First-principles data

Q: What does BLYP give for VTaO₄ (space group I4₁md) (remark: doubtful: it includes the strain energy of another functional's geometry)?
A: The energy difference ΔE with respect to the Cmc21 phase is -166.5 meV per atom.

Task: estimate the MACE-MPA-0 (machine-learned potential) result for ZnCdSn₂O₆ (space group R3).
Answer: elastic constant C44 17.74 GPa, Poisson's ratio from the Hill-averaged bulk and shear moduli 0.374, longitudinal sound speed in the polycrystalline material 5.128 km s⁻¹, aggregate shear-wave velocity VS 2.303 km s⁻¹ and elastic-constant Debye temperature TD 331.8 K

Task: estimate the Vashishta (force field) result for 2H-SiC (space group P6₃mc) (+0.75% biaxial strain in the (0001) plane).
Answer: strain-induced change in total energy 1.575 meV per atom and average in-plane normal stress (+ tensile, − compressive) 3.262 GPa

Q: What does PBE give for pyrite-type HAlO₂ (started as P213)?
A: The energy difference ΔE with respect to the Pa3̄ phase is 0.00 meV per atom.

Q: What does PET-OMat-S (machine-learned potential) give for rutile-type TaO₂ (at 6 GPa)?
A: The mean atomic volume is 11.7 Å³ per atom.
In the lab, TaO2 (I41/a) at ambient pressure shows a volume of 11.31 Å³/atom (diffraction).

Task: estimate the PBEsol result for E-phase TiNiSi.
Answer: lattice parameter a 6.092 angstrom, lattice parameter b 3.627 angstrom, cell parameter along the c axis 6.952 angstrom, theoretical density 5.822 g cm⁻³, average nearest-neighbor distance 2.375 angstrom and smallest first-neighbour distance of silicon 2.283 angstrom
Experiment gives TiNiSi (Pnma) a = 6.139 Å (powder, Guinier X-ray diffraction, on the paper's own axes).

Q: What does PBE give for matlockite-type BaFI (space group P4/nmm)?
A: The electron effective mass m* is 0.52 m₀.

Task: estimate the PBE result for an ultrathin sheet of ZrPtS₄ (+2% uniaxial strain in its plane, at right angles to a shortest lattice vector).
Answer: strain-induced change in total energy 1.889 meV per atom and uniaxial stress as force per unit width (positive for tension) 0.914 N/m

Task: estimate the PBEsol result for anatase-type SnO₂ (space group I4₁/amd) (remark: doubtful).
Answer: average nearest-neighbor distance 2.059 angstrom, lattice parameter a 4.005 angstrom, cell parameter along the c axis 10.22 angstrom and average Sn-site bond length (6 nearest neighbors) 2.065 angstrom

Q: What does PBE give for an ultrathin sheet of Bi₂As₂SeS₃Te₂ (remark: doubtful)?
A: The CBM depth below vacuum is 4.92 eV.

Q: What does PBEsol give for hcp Li (space group P6₃/mmc)?
A: The resistivity–mean free path product in the basal plane is 9.383 10⁻¹⁶ Ω m², the product of resistivity and electron mean free path along the c direction is 9.915 10⁻¹⁶ Ω m² and the E − E_bcc is -1.88 meV per atom.

Q: What does PBE+D3(BJ) give for AuTe₂I (space group Pmma) (+3% biaxial strain in the (010) plane) (remark: doubtful)?
A: The density of states N(E) averaged over approximately EF ± 0.2 eV is 0.119 states/eV per atom.

Task: estimate the WC result for PdNi₃Si₄ (space group Pm) (+1.5% biaxial strain in the (001) plane).
Answer: density of states N(E) averaged over approximately EF ± 0.2 eV 0.256 states/eV per atom

Q: What does LDA give for Pt₂Cu₃Al₅ (space group P4/mmm) (+1.5% biaxial strain in the (001) plane, other dimensions held) (remark: doubtful)?
A: The density of states N(E) averaged over approximately EF ± 0.2 eV is 0.327 states/eV per atom.

Q: What does r2SCAN give for HfN (space group Fm-3m) (on the lattice of TiN)?
A: The density of states N(E) averaged over approximately EF ± 0.2 eV is 0.238 states/eV per atom and the mean Fermi velocity ⟨vF⟩ is 13.14 10⁵ m/s.

Q: What does PBE give for K₂PtC₂ (space group P3̄m1) (-1% biaxial strain in the (0001) plane)?
A: The electron effective mass m* is 0.27 m₀.

Task: estimate the PBE result for a sheet of InTe (remark: without LO-TO splitting).
Answer: highest phonon wavenumber at q = 0 (without LO–TO splitting) 190 cm-1

Task: estimate the rev-vdW-DF2 result for herzenbergite (SnS) (+1% uniaxial strain along [001], other dimensions held).
Answer: electron effective mass m* 0.20 m₀
Experiment gives unstrained SnS (Pnma) an electron mass of 0.45 m_e (density-of-states, approximate).

Task: estimate the PBE result for Pt2Ni2GeSi3 (space group Pm).
Answer: density of states N(E) averaged over approximately EF ± 0.2 eV 0.316 states/eV per atom

Q: What does HSE06@PBE give for InAlO₃ (space group R3c) (-1% uniaxial strain along [1-100])?
A: The calculated energy gap is 4.10 eV.

Task: estimate the r2SCAN+rVV10 result for WC-type NbN.
Answer: density of states N(E) averaged over approximately EF ± 0.2 eV 0.087 states/eV per atom

Q: What does PBE give for Ba₂SrTi₃O₉ (space group Pm)?
A: The calculated min. direct gap is 2.779 eV.

Task: estimate the PBE result for RuMoN2 (space group P-3m1).
Answer: density of states N(E) averaged over approximately EF ± 0.2 eV 0.866 states/eV per atom

Task: estimate the LDA result for HfTiTe4 (space group P-3m1) (-0.5% uniaxial strain along [11-20]).
Answer: calculated energy gap 0.00 eV

Task: estimate the LDA result for Al₂NP (space group P3m1).
Answer: ΔEf -0.86 eV/atom

Task: estimate the PET-MAD-S 1.6 (machine-learned potential) result for Sn₃N₄ (space group I4̄3d) (remark: without LO-TO splitting).
Answer: highest phonon wavenumber at q = 0 (without LO–TO splitting) 718 cm-1

Q: What does GW (G0W0 from PBE) give for TlAlPAs (space group R3m)?
A: The calculated energy gap is 0.66 eV.

Task: estimate the PBE result for Sc₃In₂N₅ (space group R3̄m) (remark: without LO-TO splitting).
Answer: highest phonon wavenumber at q = 0 (without LO–TO splitting) 605 cm-1

Task: estimate the PBEsol result for Co₂AgAu (space group P6̄m2).
Answer: density of states N(E) averaged over approximately EF ± 0.2 eV 1.223 states/eV per atom, near-EF spin polarization -74.81 % and largest local magnetic moment (spin contribution) 1.862 Bohr magnetons

Task: estimate the MACE-MPA-0 (machine-learned potential) result for FeIr₆Pd (space group P4/mmm) (remark: without LO-TO splitting).
Answer: highest phonon wavenumber at q = 0 (without LO–TO splitting) 198 cm-1

Q: What does PBEsol give for In₂As₂AlP₅ (space group R3m)?
A: The mean atomic volume is 22.7 Å³ per atom.

Task: estimate the GW (G0W0 from PBEsol) result for CdPtH₆ (space group R3̄) (at 6 GPa).
Answer: calculated min. direct gap 3.091 eV